Calculated properties

compound	space group	case	functional	remark	result	measured
TaWMoP3	P3m1	-	r2SCAN	-	enthalpy of formation -0.70 eV atom⁻¹	-
ZnO	F-43m, No. 216	-	PET-OMAD-S (machine-learned potential)	-	G_VRH 38.53 GPa; VRH-averaged elastic modulus E 106.1 GPa; energy difference ΔE with respect to the wurtzite phase 5.52 meV atom⁻¹; ν (Hill average) 0.376; isotropic aggregate V_P 5.824 km s⁻¹; v_t (polycrystal) 2.593 km s⁻¹	ZnO (P63mc): shear modulus 44.2 GPa; ZnO (hexagonal, P63mc): Young's modulus 122 GPa (293 K, polycrystal average from single-crystal data); ZnO (hexagonal, point group 6mm, P63mc): longitudinal speed of sound 6400 m/s (single crystal, extensional mode); ZnO (wurtzite, P63mc): Poisson's ratio 0.35 (single crystal, average computed from measured stiffnesses), transverse speed of sound 2945 m/s, or 2.945 km/s
LaIrSi3	I4mm, No. 107	(001)-plane biaxial strain: -1%	PBEsol	-	mean atomic volume 17.5 A^3/atom	unstrained LaIrSi3 (I4mm): volume 17.99 Å³/atom (diffraction)
CsZnCl3	Pm-3m, No. 221	-	MACE-MPA-0+D3(BJ) (machine-learned potential)	without LO-TO splitting	maximum zone-center phonon frequency (no LO-TO splitting) 207 cm-1	-
Ni3Pb	Pm-3m, No. 221	-	LDA	doubtful: the average over energy may be far from the value at the Fermi level itself, and can even change the other way	density of states within about 0.2 eV of the Fermi energy 0.676 states/eV per atom; Fermi-surface average of v_F 1.450 10⁵ m/s	-
ZnSiN2	P3m1, No. 156	external pressure of 4.5 GPa	PET-OMAD-S+D3(BJ) (machine-learned potential)	-	directionally averaged lattice thermal conductivity κ_L at 300 K 63.85 W/(m·K); phonon thermal conductivity κ_ph in the plane normal to c at 300 K 72.14 W/(m·K); κ_L along the c axis at 300 K 47.27 W/(m·K); average κ_L at 300 K (isotopically pure) 74.24 W/(m·K)	-
bcc Mo	-	+2% uniaxial deformation along [111]	r2SCAN	-	e-ph resistivity at 300 K (I ∥ ab) 5.526 micro-ohm cm; phonon resistivity ρ_ph parallel to c at T = 300 K 5.554 micro-ohm cm; total EPC strength λ 0.424; electronic MFP λ_e (T = 300 K) 12.99 nm	unstrained Mo (Im-3m): resistivity 5.2 μΩ cm (bulk), resistivity 5.03 μΩ cm (near 273 K (temperature printed as 237 K)); unstrained Mo (bcc, Im-3m): electron–phonon coupling constant 0.41
InI	Cmcm, No. 63	external pressure of 3 GPa	PET-OMAD-S (machine-learned potential)	-	bulk elastic modulus 36 GPa	-
sulvanite-type Cu3NbTe4	-	-	PBEsol	-	bulk elastic modulus 37 GPa	-
OsO2	P4_2/mnm, No. 136	-	vdW-DF-C09	doubtful	density of states within about 0.2 eV of the Fermi energy 0.452 states/eV per atom	-
zinc-blende AlP	F-43m, No. 216	+1% uniaxial deformation along [001]	PBEsol	-	hole effective mass (harmonic mean over directions) 0.344 m0; strain energy 0.521 meV atom⁻¹; uniaxial tensile stress (negative in compression) 0.849 GPa	-
zinc-blende CdTe	-	-2% uniaxial deformation along [111]	PBE	-	hole effective mass (harmonic mean over directions) 0.167 m0	unstrained CdTe (F-43m): hole mass 0.72 mₑ (of the heavy hole)
NiCuAl	P3m1, No. 156	-	r2SCAN	-	direction-averaged ρλ 8.599 10⁻¹⁶ Ω m²; resistivity–mean free path product in the basal plane 8.877 10⁻¹⁶ Ω m²; ρ_0λ along c 8.092 10⁻¹⁶ Ω m²; ν (Hill average) 0.326; isotropic aggregate V_P 5.832 km s⁻¹; v_t (polycrystal) 2.962 km s⁻¹	-
face-centered cubic Ir	-	(001)-plane biaxial strain: -1.5%	GFN1-xTB (tight binding)	-	mean atomic volume 15.0 A^3/atom	unstrained Ir (Fm-3m): volume 14.15 Å³/atom (diffraction)
Ti2InC	P63/mmc	at 2.5 GPa	PBEsol	-	room-temperature resistivity 11.2 micro-ohm cm	Ti2InC (P63/mmc) at ambient pressure: resistivity 20 μΩ cm (300 K)
CsCl-type PdIn	-	-	WC	-	density of states within about 0.2 eV of the Fermi energy 0.348 states/eV per atom; Fermi-surface average of v_F 10.52 10⁵ m/s	-
CaCS3	R-3c, No. 167	-	PBEsol	-	hole effective mass (harmonic mean over directions) 1.181 m0; G_VRH 11.89 GPa; VRH-averaged elastic modulus E 32.38 GPa; elastic stiffness c11 68.93 GPa; elastic stiffness c12 37.63 GPa	-
CsCl-type LiAg	Pm-3m	+1% biaxial strain in the (110) plane	PET-OMat-S (machine-learned potential)	-	lowest optical phonon frequency at Γ (imaginary shown as negative) 291.0 cm-1	-
rock-salt BaSe	-	-	PBEsol	-	mean atomic volume 35.3 A^3/atom	volume 35.94 Å³/atom (diffraction)
beta-PdZn	P4/mmm, No. 123	-	PBEsol	-	bulk elastic modulus 168 GPa	-
ordered Hf0.5Zr0.5C	P4/mmm, No. 123	-	r2SCAN	-	mean atomic volume 12.8 A^3/atom	-
AgPN2	I-42d	-	r2SCAN	-	computed band-gap energy 2.42 eV	-
antifluorite Rb2S	Fm-3m, No. 225	-	GW (G0W0@PBEsol)	-	computed smallest direct gap 4.029 eV	-
CdZnSe2	P-4m2	-	Stillinger-Weber (force field)	-	mean atomic volume 25.1 A^3/atom	-